Simulation summary

In$_2$YCsI$_4$Br$_2$ (#1), under uniaxial strain of -1% in the [001] direction by r²SCAN (remark: without LO-TO splitting) -> top optical phonon 176 cm-1
InAl5PAs5 (Pmm2), at 4 GPa by PBEsol (remark: without LO-TO splitting) -> top optical phonon 437 cm-1
BiMgIn (#216), at p = 3 GPa by HSE06 (remark: without LO-TO splitting) -> top optical phonon 157 cm-1
LaSbO$_4$ (#88) by r²SCAN (remark: without LO-TO splitting) -> top optical phonon 738 cm-1
TiRhCo2 (I4/mmm), at 4.5 GPa by MACE-MPA-0 (machine-learned potential) (remark: without LO-TO splitting) -> top optical phonon 224 cm-1
Fe$_4$TiSc (#216) by PBEsol (remark: doubtful; without LO-TO splitting) -> top optical phonon 386 cm-1
RbCsSe (#129) by r²SCAN (remark: without LO-TO splitting) -> top optical phonon 115 cm-1
AlGaPt$_2$Sr (#119) by PBEsol (remark: without LO-TO splitting) -> top optical phonon 279 cm-1
ZrGeO$_4$ (#31) by r²SCAN (remark: without LO-TO splitting) -> top optical phonon 811 cm-1; vs expt.: ZrGeO4 (I41/a): highest zone-centre phonon = 802 cm⁻¹ (powder, Raman spectroscopy)
Nb$_4$Si$_3$GeTe$_4$ (#121) by r²SCAN+D3(BJ) (remark: without LO-TO splitting) -> top optical phonon 425 cm-1
Cu$_2$Eu$_2$SiGe (#187) by r²SCAN (remark: without LO-TO splitting) -> top optical phonon 293 cm-1
B3N2P (P3m1) by MACE-MPA-0 (machine-learned potential) (remark: without LO-TO splitting) -> top optical phonon 1026 cm-1
MnFeCaGe$_2$ (#119) by HSE06 (remark: without LO-TO splitting) -> top optical phonon 238 cm-1
NaCsO$_2$Cl (#8) by PBEsol (remark: without LO-TO splitting) -> top optical phonon 1179 cm-1
Hf$_2$CaSrN$_4$ (#99), +1.6% equibiaxial strain in (001) by PBEsol (remark: without LO-TO splitting) -> top optical phonon 753 cm-1
ilmenite SnCdO$_3$ (#148), under uniaxial strain of +1.5% in the [11$\bar{2}$0] direction by r²SCAN (remark: without LO-TO splitting) -> top optical phonon 618 cm-1
AlCuTe$_2$ (#6), at p = 0.5 GPa by rVV10 (remark: without LO-TO splitting) -> top optical phonon 324 cm-1
In$_2$Cu$_6$N (#225) by HSE06 (remark: without LO-TO splitting) -> top optical phonon 397 cm-1
Mo$_2$VTiO$_6$ (#146) by CHGNet 0.3.0 (machine-learned potential) (remark: doubtful: it relaxed to a cell whose proportions differ from the given one's by over 8%; without LO-TO splitting) -> top optical phonon 461 cm-1
MoTa$_4$ (#166) by HSE06 (remark: without LO-TO splitting) -> top optical phonon 218 cm-1
VCsP$_2$ (#227) by HSE06 (remark: without LO-TO splitting) -> top optical phonon 531 cm-1
Hg$_7$S$_5$Se$_2$ (#160) by r²SCAN (remark: without LO-TO splitting) -> top optical phonon 278 cm-1
Nb$_2$ZrSi$_2$C$_5$ (#156) by SevenNet-0 (machine-learned potential) (remark: without LO-TO splitting) -> top optical phonon 798 cm-1
Sn3ZnO4 (Amm2) by MACE-MPA-0+D3(BJ) (machine-learned potential) (remark: without LO-TO splitting) -> top optical phonon 494 cm-1